Simulation summary

PET-OMAD-S (machine-learned potential) predicts that MgGeN2 (space group R-3m) (+1.6% uniaxial strain along [0001]) has a volume per atom of 9.6 Å3/atom.
SevenNet-l3i5 (machine-learned potential) predicts that GaBP2 (space group P3m1) (-2% biaxial strain in the (0001) plane) has a volume per atom of 15.4 Å3/atom.
GGA-PBE predicts that trigonal Al3CuCo (space group P3m1) has a volume per atom of 14.2 Å3/atom.
non-SCC DFTB (tight binding) gives w-boron nitride (under an applied pressure of 6 GPa) a volume per atom of 6.2 Å3/atom. As measured, BN (F-43m) at ambient pressure has a volume of 5.91 Å³/atom (diffraction).
GGA-PBE gives rhombohedral zinc silicon nitride (space group R3m) (+3% biaxial strain parallel to (11-20)) a volume per atom of 11.3 Å3/atom.
r²SCAN gives Heusler SnPd2Ti a volume per atom of 16.6 Å3/atom.
vdW-DF-cx predicts that platinum has a volume per atom of 15.2 Å3/atom. Experimentally, it has a volume of 15.09 Å³/atom (diffraction).
GGA-PBEsol gives tungsten a volume per atom of 15.7 Å3/atom. Experiment gives it a volume of 15.85 Å³/atom (diffraction).
DFT-LDA predicts that rock-salt RbF (space group Fm-3m) (at 3 GPa) has a volume per atom of 19.2 Å3/atom. In experiments on RbF (Fm-3m) at ambient pressure, the volume is 22.43 Å³/atom (diffraction).
GGA-PBEsol predicts that antifluorite rubidium telluride (space group Fm-3m) has a volume per atom of 50.0 Å3/atom.
GGA-PBEsol gives HfTi3N2 (space group Amm2) a volume per atom of 12.8 Å3/atom.
WC predicts that β-tin (space group I41/amd) has a volume per atom of 27.5 Å3/atom. Experimentally, Sn (I41/amd) has a volume of 27.05 Å³/atom (diffraction).